{"compound": "CsLuS2", "space_group": "R-3m", "method": "r2SCAN+rVV10", "volume [Å³ per atom]": 27}
{"compound": "monoclinic La3Ac3B2N7", "space_group": "Cm, #8", "method": "r2SCAN+rVV10", "volume [Å³ per atom]": 17}
{"compound": "stannite Cu2HgGeTe4", "method": "HSE06", "volume [Å³ per atom]": 29}
{"compound": "rhombohedral sodium vanadium oxide NaVO3", "space_group": "R3c, #161", "expt.": "NaVO3 (Cc): volume = 13.74 Å³/atom (diffraction)", "method": "r2SCAN", "volume [Å³ per atom]": 11}
{"compound": "orthorhombic strontium nickel zinc silicide SrNiZnSi", "space_group": "Cmcm, #63", "method": "r2SCAN", "volume [Å³ per atom]": 19}
{"compound": "monoclinic NbOIBr", "space_group": "C2, #5", "method": "r2SCAN+rVV10", "volume [Å³ per atom]": 25}
{"compound": "tetragonal Ca-Mg-Cd compound CaMg2Cd2", "space_group": "P4/mbm, #127", "method": "PBE", "volume [Å³ per atom]": 25}
{"compound": "HfCuGeAs", "space_group": "P4/nmm", "method": "r2SCAN+rVV10", "volume [Å³ per atom]": 16}
{"compound": "orthorhombic strontium palladium arsenide SrPdAs2", "space_group": "Cmcm, #63", "method": "r2SCAN+rVV10", "volume [Å³ per atom]": 24}
{"compound": "KNa2PO4", "space_group": "P-1", "method": "r2SCAN+rVV10", "volume [Å³ per atom]": 14}
{"compound": "cubic cesium thallium fluoride Cs3TlF6", "space_group": "Fm-3m, #225", "expt.": "Cs3TlF6 (I4/mmm): volume = 22.22 Å³/atom (diffraction)", "method": "r2SCAN", "volume [Å³ per atom]": 24}
{"compound": "tetragonal lithium zinc arsenide LiZnAs", "space_group": "P4/nmm, #129", "method": "r2SCAN", "volume [Å³ per atom]": 17}